formula & symmetry & case & functional & remark & mean atomic volume [Å3/atom] & experiment \\
\hline
Ag1 Ni1 Pt5 & R3m & - & GGA-PBEsol & - & 15 & - \\
Nb3 Ta5 & P4/mmm & +0.75% biaxial strain in the (001) plane & SevenNet-l3i5 (machine-learned potential) & - & 18 & - \\
Ni1 Ta1 Te5 & Cmcm & - & r²SCAN+rVV10 & - & 27 & - \\
B3 Os2 & P6_3/mmc & - & DFT-LDA & - & 9 & - \\
Cl1 H1 O1 Sr1 & P6_3mc & - & MACE-MPA-0 (machine-learned potential) & - & 19 & - \\
Cd1 Mg3 S3 Se1 & Pmm2 & - & GGA-PBEsol & - & 24 & - \\
O & P4_2/mnm & - & SCAN+rVV10 & - & 16 & - \\
Ba1 In4 O8 Sr1 & P1 & - & GGA-PBEsol & - & 16 & - \\
As2 Be1 Si1 & Amm2 & - & GGA-PBEsol & - & 19 & - \\
Ga1 In1 N4 Sc2 & Ima2 & - & PET-OMat-S (machine-learned potential) & - & 14 & - \\
B1 Ir4 Si1 & C2/m & - & MACE-MPA-0 (machine-learned potential) & - & 14 & - \\
AlB2-type CrB2 & - & +1.5% biaxial strain in the (0001) plane & GGA-PBEsol & - & 7 & unstrained CrB2 (P6/mmm): volume 7.82 Å³/atom (diffraction) \\
Bi1 Lu1 O2 & R-3m & - & vdW-DF-C09 & - & 18 & - \\
USn & I41/amd & - & GGA-PBEsol & - & 24 & - \\
As1 Ca3 Cd2 P3 & Cm & - & DFT-LDA & - & 21 & - \\
Se & Cmme & - & optB88-vdW & - & 31 & Se (P21/c): volume 30.28 Å³/atom (diffraction) \\
As1 In6 P4 Sb1 & P3m1 & -2% biaxial strain in the (0001) plane & GGA-PBEsol & - & 27 & - \\
C8H10ClN3O & P-1 & at 0.5 GPa & r²SCAN+D3(BJ) & - & 10 & C8H10ClN3O (P-1) at ambient pressure: volume 10.06 Å³/atom (150 K, diffraction) \\
Ba2 Lu1 O6 Ru1 & Fm-3m & started as R-3 & MACE-MPA-0 (machine-learned potential) & not the ground state & 15 & volume 14.15 Å³/atom (diffraction) \\
Se4 Si1 Zr1 & I4_1/amd & - & r2SCAN meta-GGA & - & 25 & - \\
Al1 B1 N2 & P-4m2 & -1.5% biaxial strain in the (110) plane & PET-OMat-S (machine-learned potential) & - & 8 & - \\
Ba1 Mg2 O8 P2 & P-3 & -2% biaxial strain in the (0001) plane & SevenNet-0 (machine-learned potential) & - & 15 & - \\
Fr9 P2 Sb1 & Immm & - & HSE06 hybrid DFT & - & 48 & - \\
C4 Ta3 V1 & Pm-3m & - & GGA-PBEsol & - & 11 & - \\